Computed values

DFT-PBEsol predicts that a sheet of Bi2ZnTe4 has an electron affinity χ of 4.53 eV.
PET-OMat-S+D3(BJ) (machine-learned potential) predicts that AlGa7P2As6 (R3) (+2.4% biaxial strain in the (0001) plane, other dimensions held) has an E_strained − E_unstrained of 11.94 meV/atom and an average in-plane normal stress (+ tensile, − compressive) of 3.672 GPa.
DFT-PBEsol predicts that Hf2CN (R-3m) (-3% biaxial strain in the (0001) plane, other dimensions held) has a density of electronic states g(E) within roughly 0.2 eV on either side of the Fermi level of 0.218 states/eV per atom, a Fermi-surface average of v_F of 9.182 10⁵ m/s and an average in-plane normal stress (+ tensile, − compressive) of -22.86 GPa.
rev-vdW-DF2 gives SrSnO2 (P4mm) a formation energy of -2.12 eV atom⁻¹.
PET-MAD-S 1.6 (machine-learned potential) gives Y (Fm-3m) (at 6 GPa) a volume per atom of 28.5 Å³ per atom. Measurements on Y (P63/mmc) at ambient pressure find a volume of 33.01 Å³/atom (diffraction).
DFT-PBE predicts that Pd4V2Si3 (Amm2) has a volume per atom of 14.3 Å³ per atom.
DFT-r2SCAN predicts that TaP (I41md) (-3% uniaxial strain along [100]) has an E_strained − E_unstrained of 12.72 meV/atom and a uniaxial stress σ (positive in tension) of -8.595 GPa.
DFT-PBEsol predicts that Pb2SiSe4 (P21/c) (+1.5% biaxial strain in the (001) plane, other dimensions held) has an E_strained − E_unstrained of 1.221 meV/atom and an average in-plane normal stress (+ tensile, − compressive) of 0.506 GPa.
rev-vdW-DF2 gives Ge4S2SeTe (Pm) a formation energy of -0.25 eV atom⁻¹.
DFT (LDA) gives YCl (Pm-3m) a volume per atom of 19.0 Å³ per atom.
LAK gives a sheet of ZnHgI4 an electron affinity χ of 4.76 eV.
rSCAN gives Hg2SeS (P-4m2) (-3.6% biaxial strain in the (100) plane, other dimensions held) an E_strained − E_unstrained of 29.47 meV/atom and an average in-plane normal stress (+ tensile, − compressive) of -4.974 GPa.
DFT (LDA) gives ScInAl2N4 (P2/m) (+2% biaxial strain in the (001) plane) a calculated energy band gap of 1.64 eV.
DFT-PBEsol gives Ti2HfSiO8 (Pm) a volume per atom of 10.2 Å³ per atom.
PET-OMat-S (machine-learned potential) predicts that rock-salt InN has a bulk modulus B of 150 GPa. As measured, it has a bulk modulus of 170 GPa.
DFT-PBEsol predicts that FeW (Cmmm) (-2.4% biaxial strain in the (001) plane) has a magnetic moment per atom of 0.00 Bohr magnetons per atom.
PET-MAD-S 1.6 (machine-learned potential) predicts that CuZnAlSb2 (Pmmm) has a volume per atom of 21.1 Å³ per atom.
DFT (LDA) predicts that GaIn2NAs2 (Imm2) (+0.8% biaxial strain in the (010) plane) has a density of electronic states g(E) within roughly 0.2 eV on either side of the Fermi level of 0.105 states/eV per atom, an E_strained − E_unstrained of 1.165 meV/atom and an average in-plane normal stress (+ tensile, − compressive) of 1.104 GPa.
SevenNet-0+D3(BJ) (machine-learned potential) gives CaK2H2I2 (P4/mmm) a formation energy of -1.14 eV atom⁻¹.
DFT-PBEsol gives NbLaO4 (P-4m2) (on the lattice of YNbO4) a calculated E_g (direct) of 1.253 eV. As measured, unstrained NbLaO4 (monoclinic fergusonite, C2/c) has a band gap of 4.35 eV (powder, UV-vis diffuse reflectance).
MACE-MPA-0 (machine-learned potential) gives VTiNb2O8 (Cm) (+0.75% uniaxial strain along [010]) an E_strained − E_unstrained of 0.366 meV/atom and a uniaxial stress σ (positive in tension) of 1.148 GPa.
PET-OMat-S (machine-learned potential) predicts that MnMgO2 (P4/mmm) (remark: not the ground state; without LO-TO splitting) has a highest-frequency Γ mode without LO–TO splitting of 672 cm-1.
MACE-MPA-0 (machine-learned potential) predicts that Zr2HfGeO8 (Pmm2) has a volume per atom of 11.3 Å³ per atom.
DFT (LDA) predicts that GeSiCSn (P-4m2) has a volume per atom of 17.4 Å³ per atom.